Calculated properties

crystal  space group  case  theory  remark  result  experiment
CsGaSe$_{2}$  C2/c  (100) face, slab thickness = 10.5 Å  r²SCAN  -  CBM depth below vacuum 2.50 eV  -
InAl$_{2}$B$_{2}$As$_{5}$  Cm  -  GGA-PBEsol  doubtful: the gap is so narrow that the bands may be crossed or inverted  calculated band gap E$_{g}$ 0.07 eV  -
Ti3Te  Pm-3m  (111) surface, 11.8 Å film  HSE06  -  D(E) averaged from about 0.2 eV below to about 0.2 eV above E$_{F}$ 0.701 states/eV per atom  -
LiFePb$_{2}$O$_{6}$  R3  neutral missing oxygen atom ($\mathrm{v_{O}}$) (next to 1 Fe and 1 Li), 40-atom supercell, referenced to the pure elements  GGA-PBEsol  doubtful: the cell isn't fully relaxed  formation energy E$_{f}$ 1.52 eV  -
CGe$_{3}$  Pmmn  -  MACE-MPA-0 (machine-learned potential)  doubtful: it relaxed to a cell whose proportions differ from the given one's by over 8%  polycrystalline transverse sound velocity 2.530 km s⁻¹; Debye temperature Θ$_{D}$ from the average sound velocity 330.6 K  -
Ba$_{3}$Mn$_{2}$S$_{6}$  Fmmm  cesium on the barium site ($\mathrm{Cs_{Ba}}$) (8-fold site), 1 of 9 replaced  HSE06  -  net spin magnetisation per cell 23.76 μB; largest atomic spin magnetic moment 3.903 μB  -
Sc$_{2}$RhPd  P4/mmm  (110) face, slab thickness = 6.8 Å  HSE06  doubtful  D(E) averaged from about 0.2 eV below to about 0.2 eV above E$_{F}$ 0.436 states/eV per atom  -
Rh$_{7}$Pt$_{5}$  C2/m  -  GGA-PBEsol  -  heat of formation -0.02 eV per atom  -
Ta₂WVS₈  P3m1, trigonal  -  HSE06+D3(BJ)  -  largest atomic spin magnetic moment 1.206 μB  -
Y$_{4}$CTe$_{2}$  C2/m  (001) face, slab thickness = 21.8 Å  HSE06  doubtful: it includes the strain energy of another functional's geometry  γ$_{surf}$ 0.51 J/m²  -
HfTi5C3  C2/m  neutral C vacancy (site 4 of 4), 36-atom cell, from the pure elements  mBEEF  doubtful: it includes the strain energy of another functional's geometry  formation energy E$_{f}$ 2.68 eV  -
SrBi2O4  C2/m  Y substituting for Sr, 1 in 4  rVV10  -  energy of substitution -0.97 eV  -
NaTaBr6  C2/m  sheet, 1 layer  r²SCAN  -  IP 7.25 eV  -
Rb$_{2}$MnCu$_{2}$Te$_{4}$  -  (110)-oriented slab, approximately 8 Å thick, indexed in the ordered unit cell, with S on the outermost Te sites  SOGGA  -  work function 3.95 eV  -
AlSnO$_{3}$  P$\bar{3}$1m  (11$\bar{2}$0) face, slab thickness = 5.0 Å  r²SCAN  -  calculated band gap E$_{g}$ 3.17 eV  -
foordite tin niobate  -  (001) face, slab thickness = 5.6 Å  r2SCAN+D3(BJ)  doubtful: the cells may differ in a second way, such as a distortion that only some of them made, so their differences needn't come from the stated change  calculated lowest direct bandgap 3.432 eV  -
Sc$_{3}$IrGa$_{3}$  C2/m  neutral missing gallium atom ($\mathrm{v_{Ga}}$) (next to 1 Ga, 1 Ir and 7 Sc), supercell of 42 atoms  GGA-PBEsol  -  D(E) averaged from about 0.4 eV below to about 0.4 eV above E$_{F}$ 0.725 states/eV per atom  -
Zr$_{3}$In  P6$_{3}$/mmc  -  MACE-MPA-0 (machine-learned potential)  -  frequency of the lowest Γ-point optical mode (negative values denote imaginary frequencies) 61.66 cm⁻¹  -
ScZrIn  P6$_{3}$/mmc  (10$\bar{1}$0) face, slab thickness = 8.6 Å  vdW-DF2  -  work function 3.90 eV  -
V$_{2}$TaMoS$_{8}$  Pmm2  iodine on the sulfur site ($\mathrm{I_{S}}$) (site 4 of 4), 1 of 16 replaced  PBEsol+DMFT  -  maximum long-time d-shell magnetic moment in the paramagnetic phase 0.478 μB; largest equal-time local magnetic moment of any d shell 1.854 μB  -
Li3HTeO4  P21/m  Cu substituting for Li (site 1 of 2), 1 in 12  DSH+SOC  -  calculated maximum bandgap in the neighbourhood of the Fermi energy 5.571 eV; calculated highest occupied to lowest unoccupied eigenvalue gap 5.571 eV  -
LaC$_{8}$  P6/mmm  (10$\bar{1}$1) face, slab thickness = 6.3 Å  MGGAC  -  work function 1.75 eV  -
VSe  Cmcm  Sn substituting for V, 1 in 16  r²SCAN  -  unit-cell edge length a 3.864 angstrom; lattice parameter b 6.458 angstrom; unit cell dimension c 6.129 angstrom; average bond length at the dopant site (6 nearest neighbors) 2.817 angstrom; change in cell volume per atom 3.599 %  -
Co$_{3}$Cu$_{5}$  R$\bar{3}$m  -  MACE-MPA-0 (machine-learned potential)  without LO-TO splitting  highest optical phonon frequency at Γ 244 cm⁻¹  -
CrFe$_{2}$Pd$_{8}$  C2/m  (100) face, slab thickness = 13.2 Å  PET-OMat-S (machine-learned potential)  not the ground state  γ$_{surf}$ 1.73 J/m²  -
Ti$_{3}$InS$_{6}$  R$\bar{3}$  neutral titanium self-interstitial ($\mathrm{Ti_{i}}$), 40-atom supercell, referenced to the pure elements  r²SCAN  -  formation energy E$_{f}$ -0.71 eV  -
RbICl  Cmcm  -  HSE06  -  calculated band gap E$_{g}$ 3.32 eV  -
LaVO$_{4}$ (lanthanum vanadate)  I4$_{1}$/a  neutral oxygen self-interstitial ($\mathrm{O_{i}}$), supercell of 48 atoms  r²SCAN  -  calculated maximum bandgap in the neighbourhood of the Fermi energy 3.097 eV; calculated highest occupied to lowest unoccupied eigenvalue gap 3.097 eV  undoped LaVO4 (monoclinic monazite, P21/c): band gap = 3.5 eV (powder)
TiPtGa  P63/mmc  (11-20) surface, 4.4 Å film  LDA  doubtful: it includes the strain energy of another functional's geometry  γ$_{surf}$ 1.96 J/m²  -
WMoS$_{3}$Se  Pmc2$_{1}$  antimony on the sulfur site ($\mathrm{Sb_{S}}$) (site 3 of 3), 1 of 12 replaced  r2SCAN+D3(BJ)  -  energy of substitution 2.75 eV  -
Fe$_{4}$CoNi$_{3}$B$_{4}$  Amm2  -  GGA-PBEsol  -  heat of formation -0.33 eV per atom  -
YFe$_{4}$Si$_{2}$  P4$_{2}$/mnm  (100) face, slab thickness = 7.0 Å  GGA-PBEsol  -  work function 4.72 eV  -